* hexagonal BeCaGe (No. 187): PBEsol density 3.55 g/cm³, states at Fermi level 0.39 per eV per atom
* trigonal BiPbTe4 (No. 164), temperature: 600, bands: hse06, carriers: holes, doping: 19: phonons at Γ and the response to a field (r2SCAN) polar phonon's effective energy 15 meV
* orthorhombic BiInNaSb3 (No. 62), temperature: 600, bands: hse06, doping: 19: Boltzmann transport at a constant relaxation time (r2SCAN's bands fitted to HSE06's, with spin-orbit coupling) Seebeck coefficient with 10¹⁹ holes per cm³ at 600 K from the bands alone 356 μV/K, conductivity mass with 10¹⁹ holes per cm³ at 600 K 0.61 mₑ, complexity factor with 10¹⁹ holes per cm³ at 600 K 1.9, peak power factor with holes at 600 K for 10 fs 15.0 μW/(cm K²), peak power factor with holes at 600 K for 10 fs along the best axis 35.7 μW/(cm K²), ratio of the best axis's peak power factor with holes at 600 K to the worst axis's at that doping 14.3
* Ti2VN3 (P-3m1), double counting: following, bands: r2scan, kelvin: 600, wavelength: 633: r2SCAN+DMFT at 600 K with no U on the anions, paramagnetic, from the conductivity under 0.5 eV plasma energy of the conductivity under 0.5 eV by DMFT 4.96 eV
* Be2GeS4 (I-42m): r2SCAN+rVV10 net magnetic moment 0.00 μB/atom
* trigonal ScLiS2 (No. 156): r2SCAN+rVV10 theoretical band gap 2.21 eV
* BaIrO3 (C2/c): r2SCAN volume 13.7 Å³/atom; vs experimental value: BaIrO3 (Pm-3m): volume 13.79 Å³/atom (diffraction)
* tetragonal Fe4YCsAs4 (No. 123): r2SCAN shear modulus 27 GPa, Young's modulus 70 GPa